Computed values

monoclinic Sc6AlN7 (C2/m, no. 12) was studied in HSE, where its calculated band gap Eg equals 1.11 eV. Within GGA-PBEsol, wurtzite cadmium telluride (+1% [1-100] uniaxial strain, lateral dimensions fixed) is found to have a directionally averaged hole effective mass (harmonic mean) of 0.163 m₀, a strain energy per atom of 0.521 meV/atom and a uniaxial stress (tension positive) of 0.613 GPa. In the lab, unstrained CdTe (zincblende, F-43m) shows a hole mass of 0.75 m_e. Within r²SCAN, AuCu3-type LaBi3 is found to have a density of electronic states g(E) within roughly 0.2 eV on either side of the Fermi level of 0.535 states/eV per atom. Within HSE06@PBE, α-PbO2-type SnO2 (Pbcn) is found to have a calculated direct band gap of 2.734 eV. In the lab, SnO2 (Pbcn) shows a band gap of 3.74 eV (film, optical transmission). Within GGA-PBE, tetragonal ZrSnTe (P4/nmm, no. 129) (constrained to the ZrGeTe lattice) is found to have a density of electronic states g(E) within roughly 0.2 eV on either side of the Fermi level of 0.265 states/eV per atom, a G_VRH of 73.64 GPa, a polycrystalline Young's modulus (Hill) of 187.1 GPa, an elastic tensor component C11 of 210.6 GPa, an elastic tensor component C12 of 131.8 GPa and an elastic tensor component C13 of 83.14 GPa. CaHfMoO6 (P312) was studied in HSE06@PBE, where its calculated band gap Eg equals 4.54 eV. cubic Ti4CoNi (F-43m, no. 216) was studied in GGA-PBE, where its largest local magnetic moment (spin contribution) equals 0.000 μ_B. rhombohedral TiRuO3 (R-3, no. 148) was studied in LDA (remark: doubtful: the gap is so narrow that the bands may be crossed or inverted), where its calculated band gap Eg equals 0.07 eV. Within PW91, a nanosheet of antimony trisulfide is found to have an electron affinity of 4.79 eV. rhombohedral Zr4Pt3NiGe4 (R3m, no. 160) was studied in GGA-PBEsol, where its directionally averaged hole effective mass (harmonic mean) equals 0.507 m₀. Within GGA-PBE, rhombohedral Ti4CN3 (R-3m, no. 166) is found to have a density of electronic states g(E) within roughly 0.2 eV on either side of the Fermi level of 0.356 states/eV per atom. rhombohedral W3Ag (R-3m, no. 166) was studied in EAM (force field), where its min. optical phonon freq. at Γ (imag. as negative) equals 81.89 cm-1. Within GGA-PBEsol, MnFeCo3Ni3 (R-3m) (+1.6% biaxial strain in the (0001) plane) is found to have an out-of-plane strain ε⊥ for the (0001) orientation of -0.681 %. SnSSe (Cm) was studied in rVV10, where its lattice constant a equals 11.93 Å, its length of lattice vector b equals 7.675 Å, its c lattice constant equals 6.641 Å, its mass per unit volume equals 5.019 g/cm3, its average nearest-neighbor distance equals 2.677 Å and its conventional-cell β equals 90.25 degrees. orthorhombic ordered Ta0.25Nb0.75N (Cmmm, no. 65) was studied in GGA-PBE, where its lattice constant a equals 6.243 Å, its length of lattice vector b equals 8.839 Å, its c lattice constant equals 3.130 Å, its mass per unit volume equals 9.915 g/cm3 and its average nearest-neighbor distance equals 2.198 Å. Within GGA-PBEsol, Pt3Ni5Ge3Si5 (Pm) (+1% biaxial strain in the (001) plane) is found to have a cell volume per atom of 13.6 A^3/atom. Within GGA-PBEsol, cubic ordered Sr0.5Ca0.5TiO3 (Fm-3m, no. 225) (remark: doubtful) is found to have a directionally averaged hole effective mass (harmonic mean) of 1.126 m₀. cubic ZrCu2Hg (Fm-3m, no. 225) was studied in GGA-PBE, where its cell volume per atom equals 16.5 A^3/atom. Within optB88-vdW, trigonal ordered Hf0.5Ti0.5S2 (P-3m1, no. 164) (biaxially strained by +1% in the (0001) plane) is found to have a cell volume per atom of 21.2 A^3/atom. Within HSE06@PBE, trigonal ordered Al0.5Ga0.5N (P3m1, no. 156) (biaxially strained by -3% in the (11-20) plane) is found to have a calculated direct band gap of 4.458 eV. trigonal PdPtSbAs (P3m1, no. 156) was studied in PET-MAD-S 1.6 (machine-learned potential), where its min. optical phonon freq. at Γ (imag. as negative) equals 64.82 cm-1. orthorhombic ordered Sn0.5Ge0.25Si0.25N (Pmc2_1, no. 26) was studied in PBE+D3(BJ), where its average electron effective mass equals 0.28 m₀. monoclinic ordered SnS1.25Se0.75 (Cm, no. 8) (biaxially strained by -1% in the (001) plane) was studied in GGA-PBE, where its average electron effective mass equals 0.39 m₀. Au2CdSnTe4 (I-42m) (at 1 GPa) was studied in GGA-PBEsol, where its lattice constant a equals 6.370 Å, its c lattice constant equals 12.57 Å, its mass per unit volume equals 7.395 g/cm3, its average nearest-neighbor distance equals 2.715 Å and its Au-site bond length averaged over the 4 nearest neighbours equals 2.683 Å.